Calculated properties

Within PBEsol, WMn4Al in F-43m is found to have a density of states within about 0.4 eV of the Fermi level of 1.260 states/eV per atom, a spin polarisation near the Fermi level of 5.17 % and a largest spin moment on one atom of 0.271 μB.
Within SevenNet-0 (machine-learned potential), a neutral Mn-on-Na antisite (Mn_Na) (site 3 of 3) in tetragonal Na₂MnSiSe₄ in P-4 (32-atom supercell, elemental reference states) is found to have a formation energy of 1.79 eV.
A Pd atom occupying a Ni lattice site (Pd_Ni) in hexagonal MoPt₃Ni₃ in P6₃/m (1 out of 12) was studied in HSE06, where its density of states within about 0.4 eV of the Fermi level equals 0.523 states/eV per atom.
Within HSE06, the cubic ScAgZn₂ (110) surface in Fm-3m (13.5 Å slab) is found to have a density of states within about 0.2 eV of the Fermi level of 0.268 states/eV per atom.
Within r²SCAN, the orthorhombic silver antimony disulfide (100) surface in Pnma (9.3 Å slab) is found to have an electron affinity of 4.62 eV.
Within r²SCAN+SOC, the monoclinic Sn₃Ge₄ (100) surface in C2/m (14.1 Å slab, dangling bonds saturated with H) (remark: doubtful: it includes the strain energy of another functional's geometry) is found to have a surface energy relative to the bulk and H2 molecules of 0.412 J/m².
Mg substituting for Sc in SrScSb in P4/nmm (1 in 8) was studied in HISS, where its density of states within about 0.4 eV of the Fermi level equals 0.500 states/eV per atom.
Within HSE12s, Sc4RhPt2Zn in R-3m is found to have a density of states within about 0.2 eV of the Fermi level of 0.391 states/eV per atom.
Within PBEsol+D3(BJ), a neutral Al-site vacancy (V_Al) in monoclinic aluminium oxide in Cm (30-site supercell, μ_O at the O-rich limit) (remark: doubtful: it includes the strain energy of another functional's geometry) is found to have a formation energy of 5.79 eV.
Within r²SCAN+D3(BJ), a neutral W vacancy (5-fold site) in Ta2W2S7Te in P1 (24-atom cell, from the pure elements) is found to have a formation energy of 3.56 eV.
Within PBEsol, monoclinic Rb₆Li₂Ag₄BiSb₃ in Cm is found to have a formation energy of -0.30 eV/atom.
Within PBEsol, a Sn atom occupying a Cd lattice site (Sn_Cd) (site 4 of 4) in monoclinic CdZnO₂ in Cm (1 out of 8) is found to have a substitution energy of -0.36 eV.
Within PBEsol+DMFT, orthorhombic MnGaAlO₄ in Cmcm (remark: not the ground state) is found to have a largest lasting moment of a d shell in the paramagnet of 4.863 μB and a largest instantaneous moment of a d shell of 4.876 μB.
the tetragonal CaTaGe (101) surface in P4/nmm (7.2 Å slab) was studied in r²SCAN, where its surface energy equals 1.73 J/m2.
the monoclinic Ga₅P₂As₂Sb (100) surface in C2 (8.9 Å slab) was studied in TM, where its ionization potential equals 4.70 eV.
Within r²SCAN, an Ag atom occupying an Au lattice site (Ag_Au) (site 2 of 2) in tetragonal Sc₅ZrAu₄ in P4/mmm (1 out of 16) is found to have a density of states within about 0.4 eV of the Fermi level of 0.845 states/eV per atom.
Within HSE06, Ti2ZnGa3 in P2/m is found to have a volume of 15.3 Å³/atom.
the monoclinic Sc₅AsSe₅ (100) surface in C2/m (5.7 Å slab) was studied in r²SCAN+D3(BJ)-ATM+SOC (remark: doubtful: it includes the strain energy of another functional's geometry), where its surface energy equals 1.52 J/m2.
Within MACE-MPA-0 (machine-learned potential), a neutral Pt vacancy (site 2 of 4) in CaLa3Pt8 in R3m (48-atom cell, from the pure elements) is found to have a formation energy of 2.38 eV.
orthorhombic ferrous selenate in Pmn2₁ was studied in PBEsol (remark: not the ground state), where its lowest optical phonon at the zone centre (negative if imaginary) equals 82.19 cm⁻¹.
Within HSE06, the tetragonal VW₈ (100) surface in I4/mmm (9.4 Å slab) is found to have a density of states within about 0.2 eV of the Fermi level of 0.556 states/eV per atom.
Within vdW-DF-C09, tetragonal CoPtNi₂Al₄ in I4/mmm is found to have a density of states within about 0.4 eV of the Fermi level of 0.533 states/eV per atom, a spin polarisation near the Fermi level of -6.33 % and a largest spin moment on one atom of 0.381 μB.
Sn substituting for Si in Sr3SiO in Imma (1 in 8) was studied in RS-DDH, where its calculated widest gap near the Fermi level equals 0.498 eV and its calculated gap between filled and empty levels equals 0.498 eV. Measurements on Sr3SiO (Pnma) find an optical gap of 0.84 eV (from a Tauc plot for a direct gap, at room temperature, by diffuse reflectance, on a pressed powder).
the tetragonal RhCu₄Zn₅ (110) surface in P4/mmm (6.3 Å slab) was studied in r²SCAN, where its density of states within about 0.2 eV of the Fermi level equals 0.349 states/eV per atom.
monoclinic Cs₃Na₅Te₈ in Cm was studied in HSE06 (remark: doubtful: the cells may differ in a second way, such as a distortion that only some of them made, so their differences needn't come from the stated change), where its calculated band gap equals 1.21 eV.
The (11-20) surface of Ag4CuIn3 in P3m1 (6.1 Å film) was studied in PBEsol, where its work function equals 4.23 eV.
Within r²SCAN, a neutral H interstitial in Zr4AuSnC2 in P-6m2 (32-atom cell) is found to have a density of states within about 0.4 eV of the Fermi level of 0.486 states/eV per atom.
A Sb atom occupying a Ge lattice site (Sb_Ge) in tetragonal Hf₂Ge in I4/mcm (1 out of 8) was studied in PET-OMAD-S (machine-learned potential), where its substitution energy equals 0.85 eV.
Within r²SCAN, the monoclinic Fe₂Pt₂Ni₅ (100) surface in C2/m (12.0 Å slab) is found to have a density of states within about 0.2 eV of the Fermi level of 0.797 states/eV per atom, a spin polarisation near the Fermi level of -63.53 % and a largest spin moment on one atom of 3.116 μB.
A Nb atom occupying a Ta lattice site (Nb_Ta) in tetragonal Ba₃Ta₂O₇ in I4/mmm (1 out of 4) was studied in PBEsol, where its substitution energy equals 0.05 eV.
Within PBEsol+DMFT, the monoclinic Ca₅MnP₄ (010) surface in Cm (6.1 Å slab) (remark: not the ground state) is found to have a largest lasting moment of a d shell in the paramagnet of 4.649 μB and a largest instantaneous moment of a d shell of 4.691 μB.
the tetragonal MnCoZn₂ (100) surface in I4/mmm (7.3 Å slab) was studied in SOGGA, where its work function equals 4.30 eV.